First-principles data

- bismuth indium sulfide Bi4In2S9 in P-3c1, (0001) surface, Bi-terminated, with 3 S and Bi beneath, from the bulk band edges: hybrid DFT (HSE06) ionization potential 4.92 eV
- C15 Laves phase Pd2Ba, (100) surface, terminated by a half-occupied layer of Ba, with 2 Pd beneath: DFT (r2SCAN) half the trace of the surface stress tensor (tensile positive) 1.0 N/m
- chalcopyrite cadmium tin arsenide, Sb substitutional on Sn (SbSn), Δμ at the growth limit of lowest defect ΔHf: r2SCAN+rVV10 with HSE06 band edges formation energy at the VBM for charge state +1 0.20 eV, formation energy at the VBM for charge state 0 0.47 eV
- coesite (silica), Si interstitial (Si_i): r2SCAN with HSE06 band edges number of unpaired electrons in the +4 charge state 0.00, number of unpaired electrons in the +3 charge state 1, number of unpaired electrons in the +2 charge state 0.00, number of unpaired electrons in the +1 charge state 1, number of unpaired electrons in the 0 charge state 0.00, number of unpaired electrons in the -1 charge state 1
- bismuth vanadium oxide Bi4V2O11 in Cm, vacancy on the O sublattice (v_O), 2a site, fractional coordinates 0.92, 0, 0.75, growth limit where the defect forms most readily: r2SCAN with HSE06 band edges (remark: further charges may be stable; The perfect crystal gains by a distortion that a defect or a carrier set off in another calculation, so it is probably unstable at 0 K, and these numbers are for the undistorted form) formation energy at the VBM for charge state +2 -4.45 eV, formation energy at the VBM for charge state +1 -2.31 eV
- Y6GaAl2 intermetallic in Immm, (101) surface, terminated by a half-occupied layer of Ga, with Y beneath: DFT (r2SCAN) workfunction 3.32 eV
- CuAuSe4 in P21/m, (001) surface, ending in Se over Cu: DFT (r2SCAN) half the trace of the surface stress tensor (tensile positive) -0.4 N/m
- cesium magnesium hydride CsMgH3 in R-3m, (10-11) surface, CsH-terminated, with Cs beneath and, on the other side, Cs-terminated, with H beneath: DFT (r2SCAN) mean E_surf 0.27 J/m^2, average tensile surface stress (τ11 + τ22)/2 0.1 N/m
- magnesium mercury tin phosphide MgHgSn2P4 in I-4, Li substitutional on Hg (LiHg): r2SCAN+rVV10 with HSE06 band edges (-/0) thermodynamic transition level above the valence band edge 0.03 eV, (-/0) thermodynamic transition level below the conduction band edge 1.32 eV
- bismuth magnesium manganese oxide BiMg2MnO6 in R3: DFT (r2SCAN) total magnetic moment per atom 0.20 Bohr magnetons per atom
- Ba2SrCaSe4 in P2/m, (10-1) surface, ending in BaCaSe2 over Se, from the bulk band edges: r2SCAN+rVV10 EA 2.56 eV
- YSc2In3Se6 in C2/m, Y vacancy, in the growth that favours it most: r2SCAN+rVV10 with HSE06 band edges defect formation energy with EF halfway between the VBM and CBM -0.54 eV
- CuHg2AlTe4 in Pmn21, (010) surface, ending in Hg2Te2 over CuAlTe2, from the bulk band edges: hybrid DFT (HSE06) ionization potential 5.21 eV
- Hg2AsO4F in C2/c, Li substitutional on Hg (LiHg), 8f position, fractional coordinates 0.15, 0.39, 0.84, with the compound's decomposition products as reservoirs: r2SCAN with HSE06 band edges (remark: further charges may be stable) defect formation energy with EF halfway between the VBM and CBM 1.45 eV
- strontium stannate (SrSnO3) in Imma, (011) surface, terminated by a half-occupied layer of O, with Sn beneath, from the bulk band edges: hybrid DFT (HSE06) ionization potential 8.27 eV [experimental value: SrSnO3 (Pnma): ionisation energy 8.024 eV (film, 11 nm, in situ UPS)]
- β-gallium oxide, Li–Li complex (LiGa–LiGa): DFT (r2SCAN) (remark: the host may rearrange around Li_Ga–Li_Ga(+2); the host may rearrange around Li_Ga–Li_Ga(+1)) (+/2+) thermodynamic transition level above the valence band edge -0.01 eV
- MgSiAs0.5P1.5 in I-42d, random alloy: hybrid DFT (HSE06) calculated E_gap 1.89 eV
- La1.5In0.5O3 in Ia-3, random alloy: DFT (r2SCAN) ΔHf -3.16 eV atom⁻¹
- Bi6SeO12 in R-3, F substitutional on O (FO), site (0.04, 0.16, 0.89), multiplicity 18, Wyckoff letter f: r2SCAN with HSE06 band edges (remark: further charges may be stable) (-/+) thermodynamic transition level above the valence band edge 1.28 eV, (-/+) thermodynamic transition level below the conduction band edge 1.75 eV
- Ba5Si2N6 in P212121, K substitutional on Ba (KBa), 4a site at (0.17, 0.74, 0.23): hybrid DFT (HSE06) (remark: further charges may be stable) (-/0) thermodynamic transition level above the valence band edge 0.55 eV, (-/0) thermodynamic transition level below the conduction band edge 1.93 eV
- IGZO (InGaZnO4) in P2/m, N–vacancy complex (NO–VIn), ordered arrangement of the alloy atoms: hybrid DFT (HSE06) magnetic moment (q = +1) 1 Bohr magnetons, magnetic moment (q = 0) 2 Bohr magnetons, magnetic moment (q = -3) 1 Bohr magnetons
- Mg6Se5S in C2/m, Se on the S site (SeS): DD-RSH-CAM (remark: further charges may be stable) (0/2+) thermodynamic transition level above the valence band edge 0.03 eV, (0/2+) thermodynamic transition level below the conduction band edge 3.20 eV
- Ca4Rh intermetallic in Cmce: r2SCAN+rVV10 overall nucleus-to-nucleus thickness of the 2D sheet 4.31 Å, interlayer d-spacing of the bulk 6.80 Å, distance of closest approach between atoms of different layers 4.00 Å
- LiBH4·H2O in P21/c, (001) surface, O-terminated, with H beneath, from the bulk band edges: r2SCAN+rVV10 EA 0.94 eV